Computed values

Calculations on AgCu2O4 (P-1) (P-1 order with 50% unlike pairs) with PBEsol yield a ρ_calc of 5.813 g/cc, a mean distance to the closest neighbouring atom of 1.867 Å, a unit-cell edge length a of 5.699 Å, a unit-cell edge length b of 6.043 Å and a c-axis length of 6.118 Å.
With HSE06, we obtain for tetragonal Tl₂MnSnTe₄ (I4̄2m) a ρ_calc of 6.796 g/cc, a mean distance to the closest neighbouring atom of 2.976 Å, a unit-cell edge length a of 8.637 Å, a c-axis length of 7.159 Å and an average distance from the Sn site to its 4 nearest neighbors of 2.768 Å. When it is measured, a = 8.45 Å.
With HSE06, we obtain for tetragonal BaMg₂GaO₄F (I4/mcm) a ρ_calc of 5.295 g/cc, a mean distance to the closest neighbouring atom of 2.054 Å, a unit-cell edge length a of 6.301 Å, a c-axis length of 10.70 Å and an average distance from the Mg site to its 8 nearest neighbors of 2.331 Å.
With r²SCAN, we obtain for rhombohedral KIF₆ (R3̄m) a ρ_calc of 3.307 g/cc, a mean distance to the closest neighbouring atom of 2.132 Å, a unit-cell edge length a of 5.567 Å, a c-axis length of 15.71 Å and an average distance from the K site to its 12 nearest neighbors of 3.132 Å.
Calculations on rhombohedral Ag₃Mn₃VS₈ (R3̄m) with PBEsol yield a ρ_calc of 5.183 g/cc, a mean distance to the closest neighbouring atom of 2.438 Å, a unit-cell edge length a of 6.790 Å, a c-axis length of 19.16 Å and a mean first-shell distance at the S site of 2.513 Å.
With r²SCAN, we obtain for orthorhombic VFeAs₂ (Pmc2₁) a ρ_calc of 7.184 g/cc, a mean distance to the closest neighbouring atom of 2.398 Å, a unit-cell edge length a of 3.368 Å, a unit-cell edge length b of 6.118 Å, a c-axis length of 5.759 Å and an average distance from the Fe site to its 10 nearest neighbors of 2.655 Å.
Calculations on tetragonal KBaHgSb (P4/nmm) with r²SCAN yield a ρ_calc of 5.637 g/cc and a mean distance to the closest neighbouring atom of 3.582 Å.
Calculations on orthorhombic YIrGe₂ (Cmcm) with PBEsol yield a ρ_calc of 9.311 g/cc, a mean distance to the closest neighbouring atom of 2.571 Å, a unit-cell edge length a of 4.115 Å, a unit-cell edge length b of 16.86 Å, a c-axis length of 4.385 Å and an average distance from the Ir site to its 5 nearest neighbors of 2.446 Å.